SevenNet-l3i5 (machine-learned potential) gives orthorhombic SrTaNO2 in Ima2 (-4.5% biaxial strain in the (001) plane) an atomic volume of 13 Å3/atom.

MACE-MPA-0 (machine-learned potential) gives CaInF6 in Fm-3m (-3% biaxial strain in the (001) plane) an atomic volume of 21 Å3/atom.

PET-OMat-S (machine-learned potential) predicts that NbRh2Co in P4/mmm has an atomic volume of 14 Å3/atom.

DFT-PBEsol gives CoPd4In3 in P2/m (-0.8% biaxial strain in the (001) plane) an atomic volume of 16 Å3/atom.

DFT-r2SCAN gives cubic CsRbNaYCl6 in F-43m (-2.4% biaxial strain in the (001) plane) an atomic volume of 29 Å3/atom.

SevenNet-0 (machine-learned potential) gives monoclinic ordered Zr0.5Hf0.5WC2 in C2/m an atomic volume of 12 Å3/atom.

CHGNet 0.3.0 (machine-learned potential) gives trigonal Pd2In3 in P-3m1 (-2.4% biaxial strain in the (0001) plane) an atomic volume of 21 Å3/atom.

rVV10 predicts that beta-KrF2 has an atomic volume of 20 Å3/atom.

DFT-PBEsol predicts that orthorhombic ZnSnP2 in Aem2 has an atomic volume of 22 Å3/atom.

r2SCAN+rVV10 gives orthorhombic HgS in Pnma an atomic volume of 25 Å3/atom. Experiment gives HgS (F-43m) a volume of 25.05 Å³/atom (diffraction).

PET-MAD-S 1.6 (machine-learned potential) gives hexagonal CsY2TlSe4 in P-6m2 an atomic volume of 31 Å3/atom.

PET-OMat-S (machine-learned potential) predicts that orthorhombic Ag3Pd3InSb in Imm2 (+2.4% biaxial strain in the (010) plane) has an atomic volume of 18 Å3/atom.

DFT-HSE06 predicts that ilmenite NiTiO3 in R-3 has an atomic volume of 10 Å3/atom. Experiment gives it a volume of 10.08 Å³/atom (diffraction).

SevenNet-l3i5 (machine-learned potential) predicts that orthorhombic ordered NbSe0.5S0.5 in Pmm2 (Pmm2 order with 25% unlike pairs) has an atomic volume of 17 Å3/atom.

DFT-r2SCAN predicts that orthorhombic Y2TaN3O in Immm (at 10 GPa) has an atomic volume of 13 Å3/atom.

r2SCAN+rVV10 predicts that monoclinic SnPtSe4 in C2/m has an atomic volume of 24 Å3/atom.

PET-MAD-S 1.6 (machine-learned potential) predicts that Ta2IrAl3 in P63/mmc (at 4 GPa) has an atomic volume of 15 Å3/atom.

sX-LDA gives PH3 in Ama2 an atomic volume of 12 Å3/atom.

MACE-MPA-0 (machine-learned potential) predicts that orthorhombic Ba3Sn2O7 in Cmmm (-0.8% biaxial strain in the (100) plane) has an atomic volume of 16 Å3/atom.

HSE06+D3(BJ) gives monoclinic VMo3S7Se in Cm (-1% uniaxial strain along [001]) an atomic volume of 17 Å3/atom.

r2SCAN+rVV10 predicts that tetragonal Zr12Cu3Ni in I4/mmm has an atomic volume of 20 Å3/atom.

MS-PBEl gives rhombohedral WCo3Si4 in R3 an atomic volume of 12 Å3/atom.

r2SCAN+rVV10 gives orthorhombic HfSiC2 in Pmm2 an atomic volume of 12 Å3/atom.

r2SCAN-L gives hexagonal Ti3Al in P6_3/mmc (-1.2% biaxial strain in the (10-10) plane) an atomic volume of 16 Å3/atom. Measurements on unstrained Ti3Al (P63/mmc) find a volume of 16.72 Å³/atom (300 K, diffraction).